DFT results

Formula	Symmetry	System	Functional	Remark	Result	expt.
Zn8S7Se	P3m1	at 10 GPa	PBEsol	-	electron effective mass 0.18 m₀	-
In3AlP2Bi2	R3m	on the lattice of In3AlP2Sb2	SCAN	-	DOS within ~0.2 eV of EF 0.129 states/eV per atom	-
CdSn3O4	P3m1	-	MACE-MPA-0 (machine-learned potential)	without LO-TO splitting	highest Γ-point phonon frequency 424 cm^-1	-
GePb4	R-3m	-	MACE-MPA-0 (machine-learned potential)	-	E_f 0.29 eV/atom	-
LiScS2	P3m1	ε_biax = +2% in the (0001) plane	PBE+D3(BJ)	-	strain energy 3.652 meV atom⁻¹; mean biaxial stress (tension positive) 1.472 GPa	-
Al2AsP	P3m1	P3m1 ordering, 33% unlike pairs	PET-OMat-S (machine-learned potential)	-	energy measured from that of the P3m1 ordering with an unlike-pair fraction of 17% -0.034 meV atom⁻¹	-
Ge2SbGaTe5	P3m1	ε_biax = +2% in the (0001) plane	vdW-DF-C09	doubtful	DOS within ~0.2 eV of EF 0.212 states/eV per atom	-
InGaTe2	I222	ε_biax = -1.5% in the (001) plane	PBE	-	mean atomic volume 30.7 Å3/atom	-
SrCd2S3	Cmmm	-	PBE+D3	-	mean atomic volume 26.0 Å3/atom	-
Ba2ScTaO6	Pmm2	-	GW (G0W0 from PBE)	-	calculated bandgap energy 2.85 eV	Ba2ScTaO6 (Fm-3m): band gap = 4.66 eV (powder, diffuse reflectance)
MgBi	P-6m2	-	PET-OMAD-S (machine-learned potential)	-	lowest q = 0 optical phonon frequency ν_opt (minus sign if imaginary) 121.9 cm^-1	-
TiTa2NbSi8	Pmm2	-	PW91	-	DOS within ~0.4 eV of EF 0.430 states/eV per atom	-
bcc Fe	Im-3m	-	PBE	-	net spin moment 2.16 μB per atom	saturation moment per atom = 2.221 μB (0 K)
MnPdPtNi	Pmmm	-	LDA	doubtful: it includes the strain energy of another functional's geometry	E_f -0.05 eV/atom	-
ScAlN2	Pna21	ε_biax = -0.75% in the (100) plane	PBEsol	doubtful	electron effective mass 1.16 m₀	-
TiTa3O8	P2/m	-	rVV10	-	mean atomic volume 11.9 Å3/atom	-
Cd6S5Se	P3m1	-	Stillinger-Weber (force field)	-	mean atomic volume 25.3 Å3/atom	-
Ba3SnTi2O9	P4/mmm	-	PBEsol	-	mean atomic volume 13.4 Å3/atom	-
InGa3Al2N6	P3m1	ε_biax = +1.2% in the (0001) plane	PBE	-	electron effective mass 0.18 m₀	-
Sr2OCl2	Cmmm	constrained to the Sr2OBr2 lattice	r2SCAN	-	calculated Eg (direct) 4.192 eV	-
SrIn2Ta2O9	I4/mmm	P = 4 GPa	r2SCAN	-	mean atomic volume 12.7 Å3/atom	-
Ag3Cd	Pnnm	ε_biax = +1% in the (100) plane	PBEsol	-	unit-cell edge length a 4.932 angstrom; b 9.560 angstrom; c-axis lattice parameter 2.972 angstrom; volumetric mass density 10.33 g/cm3; average nearest-neighbour interatomic distance 2.879 angstrom; minimum distance from Ag to its nearest neighbors 2.879 angstrom	-
Mg2SiO4	P-3m1	+2% uniaxial strain parallel to [0001]	LDA	-	mh* (harmonic average over directions) 3.486 m₀; strain energy 4.002 meV atom⁻¹; uniaxial stress (+ tensile, − compressive) 6.619 GPa	-
Pb2ZrTiO6	I4mm	ε_biax = -2% in the (001) plane	SCAN	-	mh* (harmonic average over directions) 0.499 m₀	-